Calculated properties

In the lab, MoP (P-6m2) shows a band gap of 0 eV (a metal, no gap). According to HSE03, WC-type MoP has a calculated band gap of 0.00 eV.
At the optB88-vdW level, AlBNAs (Amm2) (remark: doubtful) shows a hole effective mass m_h* harmonically averaged over directions of 0.362 mₑ.
At the HSE06 level, AlBN2 (Pm) (under uniaxial strain of +2% in the [100] direction, other dimensions fixed) shows a calculated min. direct gap of 4.258 eV.
According to PET-OMAD-S (machine-learned potential), the yttrium scandium gallium nitride YSc4GaN6 (P-3m1) has an enthalpy of formation of -1.70 eV atom⁻¹.
According to PBEsol, TaTi4Al5 (P4/mmm) has a softest optical mode frequency at q = 0 (negative if unstable) of 68.33 cm^-1, a phonon resistivity ρ_ph perpendicular to c at room temperature of 18.02 μΩ-cm, a phonon-limited resistivity along the c axis at room temperature of 35.47 μΩ-cm, an electron-phonon coupling strength λ of 0.437 and a mean free path l_e of conduction electrons at room temperature of 5.447 nm.
Experimentally, unstrained In2O3 (cubic, Ia-3) has a band gap of 2.8 eV. According to PBE0-1/3, the indium oxide In2O3 (Pbcn) (under biaxial strain of +3% in the (010) plane, other dimensions fixed) has a calculated band gap of 3.63 eV.
At the PBEsol level, the tin lead silicide Sn2PbSi (P-6m2) (-1% uniaxial deformation along [0001]) shows an average volume per atom of 31.9 Å³/atom.
According to SevenNet-l3i5 (machine-learned potential), the lanthanum zirconium tantalum oxide LaZrTaO6 (P42nm) (remark: without LO-TO splitting) has a top zone-centre optical mode of 767 cm^-1.
According to LDA, Cd4SnSe5 (Imm2) has a calculated band gap of 0.86 eV.
At the r2SCAN level, CsRb2Ir3S6 (Cm) (+2% biaxial strain in the (001) plane, other dimensions held) shows a softest optical mode frequency at q = 0 (negative if unstable) of 66.81 cm^-1.
In experiments on unstrained HfSi2 (Cmcm), the resistivity is 50 μΩ cm (295 K). According to r2SCAN, the hafnium silicide HfSi2 (P6422) (constrained to the TaSi2 lattice) has a phonon resistivity ρ_ph perpendicular to c at room temperature of 11.18 μΩ-cm, a phonon-limited resistivity along the c axis at room temperature of 14.95 μΩ-cm, an electron-phonon coupling strength λ of 0.359 and a mean free path l_e of conduction electrons at room temperature of 10.71 nm.
According to r2SCAN, In3GaTeSe3 (Pm) has a static dielectric constant κ of 17.1.
At the DD-PBE0 level, Cs2PbGeBr6 (R-3) (at p = 3 GPa) shows a calculated min. direct gap of 1.639 eV.
According to r2SCAN, the chromium carbide CrC2 (P6/mmm) (remark: not the ground state) has a calculated density of 5.235 g/cm3, a mean nearest-neighbor separation of 1.841 Å, an a-axis lattice constant of 2.563 Å, a unit-cell parameter c of 4.239 Å and an average nearest-neighbor distance at the 3-coordinate C site of 1.480 Å.
At the r2SCAN level, Na7SbO6 (R3) shows an enthalpy of formation of -1.59 eV atom⁻¹.
According to r2SCAN+rVV10, FeNiPd7 intermetallic (Fmm2) has a total magnetic moment per atom of 0.73 μB per atom.